Simulation summary

Calculations on B2 cobalt monoaluminide (Pm-3m, cubic) with PBEsol yield a volume per atom of 11 Å³/atom.
With PBEsol, we obtain for tetragonal PbTi2HfO6 (P4/mmm, tetragonal) a volume per atom of 11 Å³/atom.
With PBE, we obtain for rhombohedral VWCAs (R3m, rhombohedral) a volume per atom of 13 Å³/atom.
With LDA, we obtain for trigonal ScGe2SbSe5 (P3m1, trigonal) a volume per atom of 23 Å³/atom.
Calculations on monoclinic HfSnO4 (P2/c, monoclinic) (-3.6% isotropic strain within the (010) plane) with SevenNet-l3i5 (machine-learned potential) yield a volume per atom of 14 Å³/atom.
Calculations on orthorhombic Ga2AlAs3 (Imm2, orthorhombic) with PET-OMat-S (machine-learned potential) yield a volume per atom of 24 Å³/atom.
Calculations on Ba2SrPbO (P4/mmm) (+3.6% biaxial strain in the (001) plane) with PBEsol yield a volume per atom of 32 Å³/atom.
With vdW-DF-C09, we obtain for Ga8P5As2Sb (R3m) a volume per atom of 22 Å³/atom.
Calculations on orthorhombic Li5PS4Cl2 (Amm2, orthorhombic) (uniaxial strain ε = -0.75% along [010]) with PBE yield a volume per atom of 19 Å³/atom.
With PBE, we obtain for ε-iron monosilicide (P213, cubic) (under 4 GPa pressure) a volume per atom of 11 Å³/atom.
Calculations on bcc elemental barium with PET-OMAD-S (machine-learned potential) yield a volume per atom of 58 Å³/atom. When it is measured, the volume is 63.44 Å³/atom (300 K, diffraction).
With r2SCAN, we obtain for Zr2WVO8 (Cmmm) (-1.5% biaxial strain in the (001) plane) a volume per atom of 12 Å³/atom.
With r2SCAN, we obtain for Hf2Al3C4 (P63/mmc) a volume per atom of 12 Å³/atom.
With PBEsol, we obtain for Ba3Mn2O8 (R-3m) (+1% uniaxial strain along [0001]) a volume per atom of 15 Å³/atom. When unstrained Ba3Mn2O8 (R-3m) is measured, the volume is 15.53 Å³/atom (295 K, diffraction).
With PBE, we obtain for tetragonal NaAgSc2Te4 (P4/mmm, tetragonal) a volume per atom of 27 Å³/atom.
With PBE+D3, we obtain for ilmenite-type sodium metabismuthate a volume per atom of 15 Å³/atom. Experiment gives it a volume of 14.31 Å³/atom (diffraction).
Calculations on 2H-SnS2 (P-3m1) (+1% biaxial strain in the (0001) plane) with r²SCAN+rVV10 yield a volume per atom of 23 Å³/atom.
With LDA, we obtain for monoclinic Hg7SeSTe5 (Cm, monoclinic) (+0.75% isotropic strain within the (001) plane) a volume per atom of 32 Å³/atom.
With PBE, we obtain for trigonal BaSrCdAs2 (P3m1, trigonal) a volume per atom of 32 Å³/atom.
Calculations on Sn2C3Si3 (Pm) with PET-OMat-S (machine-learned potential) yield a volume per atom of 17 Å³/atom.
With PET-OMat-S+D3(BJ) (machine-learned potential), we obtain for trigonal SrGaGeH (P3m1, trigonal) (+1% isotropic strain within the (10-10) plane) a volume per atom of 19 Å³/atom.
Calculations on cubic NdGa3 (Pm-3m, cubic) with PET-OMat-S (machine-learned potential) yield a volume per atom of 21 Å³/atom.
With PBE, we obtain for monoclinic WMo2Ni2 (C2/m, monoclinic) (uniaxial strain ε = -1% along [100]) a volume per atom of 14 Å³/atom.
With PBEsol, we obtain for monoclinic LaCN2Cl (P21/m, monoclinic) (+1.5% isotropic strain within the (001) plane) a volume per atom of 16 Å³/atom. Measurements on unstrained LaCN2Cl (P21/m) find a volume of 15.92 Å³/atom (diffraction).